Simulation summary

compound, space group, system, functional, remark, result, measured
KAgBrI, No. 160, under 1.5 GPa, PBE, -, hole eff. mass (directional harmonic avg.) 0.825 mₑ, -
ordered Ga0.5Al0.5Sb0.75As0.25, No. 8, -, r2SCAN, -, hole eff. mass (directional harmonic avg.) 0.131 mₑ, -
wurtzite AlN, P63mc, -2% uniaxial strain along [0001], PBE, -, hole eff. mass (directional harmonic avg.) 0.657 mₑ; E(ε) − E(0) 4.172 meV per atom; longitudinal stress in uniaxial tension (+) or compression (−) -6.065 GPa, -
ordered Sn0.5Si0.5O2, No. 14, -, TASK, -, hole eff. mass (directional harmonic avg.) 1.262 mₑ, -
ordered Hf0.25Ti0.75O2, No. 166, at the lattice parameters of HfZr3O8, PBEsol, -, hole eff. mass (directional harmonic avg.) 0.625 mₑ, -
H4NF, P63mc, -, LDA, doubtful, hole eff. mass (directional harmonic avg.) 5.579 mₑ, -
CuBiOCl2, No. 63, -, r2SCAN+D3(BJ), doubtful, hole eff. mass (directional harmonic avg.) 2.342 mₑ, -
InAl2PAs2, No. 119, under 2 GPa, PBE+D3, -, hole eff. mass (directional harmonic avg.) 0.213 mₑ, -
2H-WS2, P63/mmc, +3% biaxial strain in the (0001) plane, rVV10, -, hole eff. mass (directional harmonic avg.) 0.589 mₑ; E(ε) − E(0) 26.93 meV per atom; avg. in-plane stress (+ = tension) 7.378 GPa, "WS2 (single layer, P63/mmc): hole mass 0.4 m_e (monolayer, film, 110 K, ARPES)"
In2AlN3, C2/c, -, LDA, -, hole eff. mass (directional harmonic avg.) 0.744 mₑ, -
ordered In0.5Sc0.5N, No. 156, -, PBE, doubtful, hole eff. mass (directional harmonic avg.) 0.583 mₑ, -
ordered W0.5Mo0.5O3, No. 11, "under biaxial strain of +2% in the (001) plane, other dimensions fixed", rVV10, -, hole eff. mass (directional harmonic avg.) 1.841 mₑ; avg. in-plane stress (+ = tension) 5.364 GPa, -
Mg2PI, No. 160, -, r2SCAN+D3(BJ), doubtful, hole eff. mass (directional harmonic avg.) 0.505 mₑ, -
Mg3CdO4, Pm-3m, +2% biaxial strain in the (001) plane, PBEsol, -, hole eff. mass (directional harmonic avg.) 0.601 mₑ; E(ε) − E(0) 6.515 meV per atom; avg. in-plane stress (+ = tension) 4.897 GPa, -
Al3As2Sb, P3m1, -, PBE, -, hole eff. mass (directional harmonic avg.) 0.219 mₑ; modulus of rigidity (Hill average) 35.13 GPa; Young's modulus (Voigt–Reuss–Hill average) 88.13 GPa; second-order elastic constant C11 111.8 GPa; second-order elastic constant C12 35.64 GPa, -
Cs2Al2SO3, No. 166, -, LDA, -, hole eff. mass (directional harmonic avg.) 1.843 mₑ, -
m-lithium zirconate, -, +3% equibiaxial strain in (001), GLLB-SC, doubtful, hole eff. mass (directional harmonic avg.) 1.743 mₑ, -
Li2HfWO6, No. 146, uniaxially strained by +3.6% along [0001], GLLB-SC, -, hole eff. mass (directional harmonic avg.) 2.275 mₑ, -
ordered Sn0.25Ge0.75S0.5Se0.5, No. 6, -, LDA, -, hole eff. mass (directional harmonic avg.) 0.552 mₑ, -
tetragonal lead titanate, No. 99, "under biaxial strain of +2% in the (110) plane, other dimensions fixed", optB88-vdW, -, hole eff. mass (directional harmonic avg.) 0.558 mₑ; E(ε) − E(0) 6.278 meV per atom; avg. in-plane stress (+ = tension) 4.039 GPa, -
ordered Zn0.5Hg0.5S0.75Se0.25, No. 25, uniaxially strained by -0.8% along [100], PBE, doubtful: the gap is so narrow that the bands may be inverted, hole eff. mass (directional harmonic avg.) 0.104 mₑ, -
InGaAl2O6, Cm, -, r2SCAN, doubtful, hole eff. mass (directional harmonic avg.) 4.255 mₑ, -
RbCuTiN2, No. 115, -, PBEsol, -, hole eff. mass (directional harmonic avg.) 1.409 mₑ, -
Mg4GeSiO8, P3m1, -0.8% uniaxial strain along [0001], WC, -, hole eff. mass (directional harmonic avg.) 3.552 mₑ, -
LaScB2O6, R-3, +1.5% uniaxial strain along [11-20], PBEsol, doubtful, hole eff. mass (directional harmonic avg.) 1.764 mₑ, -
18R-zinc sulfide, No. 160, -, LDA, -, hole eff. mass (directional harmonic avg.) 0.394 mₑ, ZnS (phase not stated): hole mass 0.57 m_e (average weighted mass)
MgZnS10, C2/m, on the lattice of MgCdS10, GLLB-SC, doubtful, hole eff. mass (directional harmonic avg.) 0.710 mₑ, -
ordered AlTe0.25Se0.25S0.5, No. 156, -, LAK, -, hole eff. mass (directional harmonic avg.) 0.309 mₑ, -
Al2PCl, No. 187, -, PBE, -, hole eff. mass (directional harmonic avg.) 0.802 mₑ, -
RuAsP, Pmn21, -, r2SCAN, -, hole eff. mass (directional harmonic avg.) 0.320 mₑ, -
ordered In0.375Ga0.25Al0.375P, No. 8, -, PBEsol, -, hole eff. mass (directional harmonic avg.) 0.246 mₑ, -
LiAgCl2, No. 166, -, PBE, -, hole eff. mass (directional harmonic avg.) 1.073 mₑ, -